β-quartz silica | LDA (remark: without LO-TO splitting) | highest phonon wavenumber at q = 0 (without LO–TO splitting): 1190 cm-1 [experiment: SiO2 (P42/mnm): highest zone-centre phonon = 966.2 cm⁻¹ (Raman)]
antimony (space group Fm3̄m, cubic) | PBE | volume: 27.3 Å³/atom [experiment: volume = 24.49 Å³/atom (diffraction)]
Cd3STe2 (space group I4/mmm) | r2SCAN | calculated density: 6.647 g/cm^3 | mean nearest-neighbor separation: 2.789 angstrom | unit cell dimension a: 4.172 angstrom | lattice constant c: 17.93 angstrom | average distance from the Cd site to its 6 nearest neighbors: 2.968 angstrom
fluorite-type nickel disilicide, ε_[110] = -2.25%, uniaxial | PBE | N(E) within ~0.2 eV of E_F: 0.303 states/eV per atom | ⟨v_F⟩: 6.653 10⁵ m/s | energy difference ΔE with respect to the unstrained lattice: 2.730 meV atom⁻¹ | axial stress under uniaxial loading (tensile positive): -3.082 GPa